Experiment gives Te (P3121) a C44 of 30.94 GPa (trigonal, single crystal, 298 K), a Poisson's ratio of 0.33 (hexagonal), a longitudinal speed of sound of 2610 m/s (hexagonal, 293 K), a transverse speed of sound of 1.41 km/s (polycrystal, 98% dense, ultrasonic pulse-echo) and a Debye temperature of 153 K (low-temperature value). SevenNet-l3i5 (machine-learned potential) predicts that trigonal tellurium has a c44 of 14.54 GPa, a polycrystalline Poisson's ratio ν (Hill average) of 0.387, a polycrystalline longitudinal elastic wave velocity v_l of 2.372 km/s, a transverse sound velocity v_t of the polycrystalline aggregate of 1.017 km/s and a θ_D from elastic constants of 104.2 K.
r²SCAN+rVV10 gives Li4NbO4 [No. 87] a mean density of states in a window of roughly ±0.2 eV centred on E_F of 0.029 states/eV per atom.
DFT-PBEsol gives InGa4P3As2 [No. 160] (+2% biaxial strain in the (10-10) plane, other dimensions held) an effective mass of electrons of 0.04 mₑ.
GLLB-SC predicts that NaYF4 [R-3m] (at 2.5 GPa) has a calculated min. direct gap of 12.50 eV.